Computed values

crystal	space group	system	functional	result	observed
PuPt	Cmcm	-	PBEsol	cell length a 3.834 Å; cell length b 10.63 Å; cell length c 4.249 Å; mass per unit volume 16.84 g/cm³; average nearest-neighbor distance 2.858 Å; minimum pair distance r_min around Pt sites 2.830 Å	-
ScRh3Co3Ge4	P-6m2	-	PBE	cell length a 7.112 Å; cell length c 3.594 Å	-
AlIn3N3As	Pm	+2.4% biaxial strain in the (100) plane	r2SCAN	cell length a 5.785 Å; cell length b 3.757 Å; cell length c 6.430 Å; mass per unit volume 5.805 g/cm³; average nearest-neighbor distance 2.111 Å; minimum first-shell coordination distance d_min of As 2.413 Å	-
Zn3Hg3S2Se4	P3m1	-	PBEsol	cell length a 4.087 Å; cell length c 20.32 Å; mass per unit volume 6.655 g/cm³; average nearest-neighbor distance 2.468 Å	-
Ti3WHfC5	R3m	-	r2SCAN	cell length a 3.110 Å; cell length c 38.14 Å; mass per unit volume 8.824 g/cm³; average nearest-neighbor distance 2.187 Å; minimum first-shell coordination distance d_min of Hf 2.257 Å; longest Hf–neighbour distance in the first coordination sphere 2.269 Å	-
TlBa2SbO6	Fm-3m	-	r2SCAN	cell length a 8.424 Å; mass per unit volume 7.742 g/cm³; average nearest-neighbor distance 2.209 Å	-
PdIr3Ce2Si4	P-4m2	at 2.5 GPa	PBEsol	cell length a 4.114 Å; cell length c 9.814 Å; mass per unit volume 10.75 g/cm³; average nearest-neighbor distance 2.536 Å; minimum first-shell coordination distance d_min of Si 2.360 Å; longest Si–neighbour distance in the first coordination sphere 2.438 Å	-
PtIrBa2O6	Fm-3m	-	r2SCAN	cell length a 8.139 Å; mass per unit volume 9.338 g/cm³; average nearest-neighbor distance 2.193 Å	-
FeB-type TiSi	Pnma	-	r2SCAN	cell length a 6.502 Å; cell length b 3.635 Å; cell length c 4.988 Å; mass per unit volume 4.279 g/cm³; average nearest-neighbor distance 2.476 Å; minimum first-shell coordination distance d_min of Ti 2.562 Å	a = 6.55, b = 3.64, c = 4.99 Å (published cell of synthetic TiSi, on the paper's own axes), density 4.24 g/cm³ (yeite, FeB type, single crystal, calculated from EBSD cell and empirical formula)
GaAlCo4Fe2	P4/nmm	-	r2SCAN	cell length a 4.003 Å; cell length c 11.34 Å; mass per unit volume 8.119 g/cm³; average nearest-neighbor distance 2.451 Å	-
C4F12O5Sb2	C2/c	at 2 GPa	r2SCAN+D3(BJ)	cell length a 12.07 Å; cell length b 13.15 Å; cell length c 8.581 Å; mass per unit volume 3.514 g/cm³; average nearest-neighbor distance 1.518 Å; minimum first-shell coordination distance d_min of C 1.252 Å	-
RbCO	I4/mmm	-	r2SCAN	cell length a 4.130 Å; cell length c 13.02 Å; mass per unit volume 3.395 g/cm³; average nearest-neighbor distance 1.771 Å	-
Na3Mn2BiO6	C2	+1.5% biaxial strain in the (001) plane	r2SCAN	cell length a 5.883 Å; cell length b 9.469 Å; cell length c 5.803 Å; mass per unit volume 5.374 g/cm³; average nearest-neighbor distance 2.074 Å; minimum first-shell coordination distance d_min of O 1.934 Å	-
Nb3B4	Immm	+1.6% biaxial strain in the (010) plane	r2SCAN	cell length a 3.194 Å; cell length b 3.268 Å; cell length c 14.32 Å; mass per unit volume 7.154 g/cm³; average nearest-neighbor distance 2.090 Å; minimum first-shell coordination distance d_min of Nb 2.379 Å	Nb3B4 (Immm): a = 3.137, b = 3.305, c = 14.82 Å (diffraction, on the paper's own axes); unstrained Nb3B4 (Immm): density 7.32 g/cm³ (X-ray)
Sn3AuPd5	P63/mcm	at 2.5 GPa	r2SCAN	cell length a 7.918 Å; cell length c 5.594 Å; mass per unit volume 11.87 g/cm³; average nearest-neighbor distance 2.678 Å	-
GaNi8Ca3	R3m	at 5 GPa	r2SCAN	cell length a 4.869 Å; cell length c 23.93 Å; mass per unit volume 6.688 g/cm³; average nearest-neighbor distance 2.530 Å; avg. NN distance at the Ga site (16 neighbors) 2.853 Å	-
C10H10Fe	P21/c	at 3 GPa	HSE06+D3	cell length a 5.392 Å; cell length b 7.743 Å; cell length c 9.380 Å; mass per unit volume 1.895 g/cm³; average nearest-neighbor distance 1.121 Å; minimum first-shell coordination distance d_min of Fe 2.029 Å	-
RuZrSi	P-62m	-	r2SCAN	cell length a 6.687 Å; cell length c 3.687 Å; mass per unit volume 7.689 g/cm³; average nearest-neighbor distance 2.577 Å	a = 6.684, c = 3.672 Å (Fe2P type, 298 K)
SnGe4Si7	P3m1	-	r2SCAN	cell length a 3.956 Å; cell length c 19.48 Å; mass per unit volume 3.809 g/cm³; average nearest-neighbor distance 2.402 Å	-
GaIn2Ti9N3	P-3m1	-	r2SCAN	cell length a 5.907 Å; cell length c 7.138 Å; mass per unit volume 5.944 g/cm³; average nearest-neighbor distance 2.247 Å	-
GaCo5	Cmmm	no spin	PBEsol	cell length a 3.458 Å; cell length b 10.47 Å; cell length c 3.451 Å; mass per unit volume 9.688 g/cm³; average nearest-neighbor distance 2.394 Å	-
CrS2	Fmm2	-	rev-vdW-DF2	cell length a 3.034 Å; cell length b 12.25 Å; cell length c 5.232 Å; mass per unit volume 3.966 g/cm³; average nearest-neighbor distance 2.281 Å	-
CB4Cl6O	R3m	at 1 GPa	HSE06+D3	cell length a 10.81 Å; cell length c 7.326 Å; mass per unit volume 1.907 g/cm³; average nearest-neighbor distance 1.609 Å; minimum first-shell coordination distance d_min of B 1.498 Å; longest B–neighbour distance in the first coordination sphere 1.745 Å	CB4Cl6O (R3m) at ambient pressure: a = 11.15, c = 7.586 Å (292 K, diffraction)
ZrSe3	Cmcm	at 4 GPa	r2SCAN+D3(BJ)	cell length a 5.294 Å; cell length b 18.29 Å; cell length c 3.697 Å; mass per unit volume 6.090 g/cm³; average nearest-neighbor distance 2.537 Å; minimum first-shell coordination distance d_min of Zr 2.713 Å	-